{"compound": "Al2Fe2Ca", "space_group": "I4/mmm", "method": "DFT (r2SCAN)", "volume per atom [A^3/atom]": 18.3}
{"compound": "Ca2CdIn", "space_group": "Fm-3m", "method": "DFT-PBEsol", "volume per atom [A^3/atom]": 27.1}
{"compound": "NaHTe", "space_group": "R3m", "method": "rev-vdW-DF2", "volume per atom [A^3/atom]": 24.1}
{"compound": "2H-CoAgO2", "space_group": "P6_3/mmc", "method": "r²SCAN+U", "volume per atom [A^3/atom]": 10.9}
{"compound": "ZrBrCl2", "space_group": "Cmcm", "method": "rev-vdW-DF2", "volume per atom [A^3/atom]": 27.8}
{"compound": "alpha-Ti4Bi2O11", "method": "DFT (r2SCAN)", "volume per atom [A^3/atom]": 12.3, "measured": "volume 12.20 Å³/atom (diffraction)"}
{"compound": "CaBN", "space_group": "I4/mmm", "method": "DFT (r2SCAN)", "volume per atom [A^3/atom]": 13.9}
{"compound": "Ac2C2I", "space_group": "P3_121", "method": "DFT-PBEsol", "volume per atom [A^3/atom]": 25.2}
{"compound": "Li2Mg2PN", "space_group": "R-3m", "method": "r²SCAN+rVV10", "volume per atom [A^3/atom]": 14.2}
{"compound": "Hf4Mo3Pt", "space_group": "Im-3m", "method": "DFT-PBE", "volume per atom [A^3/atom]": 18.2}
{"compound": "K2CaTe2O6", "space_group": "R-3m", "method": "DFT (r2SCAN)", "volume per atom [A^3/atom]": 18.4}
{"compound": "AlAuGeSe4", "space_group": "Pccm", "method": "DFT (r2SCAN)", "volume per atom [A^3/atom]": 28.0}
{"compound": "Sc3SnC", "space_group": "Pm-3m", "method": "DFT (r2SCAN)", "volume per atom [A^3/atom]": 18.6}
{"compound": "NiTe2", "space_group": "Pa-3", "method": "DFT-PBEsol", "volume per atom [A^3/atom]": 20.9, "measured": "NiTe2 (P-3m1): volume 22.94 Å³/atom (diffraction)"}
{"compound": "ThRhSi", "space_group": "I41md", "method": "DFT (r2SCAN)", "volume per atom [A^3/atom]": 20.9}
{"compound": "baddeleyite-type NbON", "space_group": "P21/c", "method": "optB86b-vdW", "volume per atom [A^3/atom]": 10.7, "measured": "volume 10.65 Å³/atom (diffraction)"}